{"formula": "L12 FePt3", "sg": "Pm-3m", "case": "+1.5% uniaxial strain along [110]", "xc": "MEAM (force field)", "remark": "not the ground state; without LO-TO splitting", "highest Γ-point phonon frequency [cm-1]": 214}
{"formula": "ordered Mg0.8Hg0.2O", "sg": "I4/m, tetragonal", "xc": "PBEsol", "formation enthalpy [eV/atom]": -2.21}
{"formula": "ClFHgTl2", "sg": "I-4m2, tetragonal", "xc": "r2SCAN", "remark": "doubtful: the cell and its end members may not have kept one structure", "energy relative to the composition-weighted average of HgTl2F2 and HgTl2Cl2 in their I4/mmm forms [meV/atom]": 99.62}
{"formula": "Pd-Al compound PdAl2", "sg": "Fm-3m, cubic", "xc": "r2SCAN", "lowest ω_opt(Γ) (< 0 if imaginary) [cm-1]": 241.0}
{"formula": "LaMg4Ge3 (lanthanum magnesium germanide)", "sg": "P4/mmm, tetragonal", "xc": "LDA", "theoretical electronic band gap [eV]": 0.00}
{"formula": "LiN3 (lithium nitride)", "sg": "R-3m, rhombohedral", "xc": "BLYP+D3(BJ)", "lowest ω_opt(Γ) (< 0 if imaginary) [cm-1]": 128.4}
{"formula": "PtN2 (platinum nitride)", "sg": "Pa-3, cubic", "case": "+1.5% uniaxial strain along [001], other dimensions held", "xc": "r2SCAN", "remark": "without LO-TO splitting", "highest Γ-point phonon frequency [cm-1]": 890, "measured": "unstrained PtN2 (Pa-3): highest zone-centre phonon 891 cm⁻¹ (Raman)"}
{"formula": "SrAl2P2 (strontium aluminum phosphide)", "sg": "P6_3/mmc, hexagonal", "xc": "PET-OMAD-S (machine-learned potential)", "remark": "without LO-TO splitting", "highest Γ-point phonon frequency [cm-1]": 413}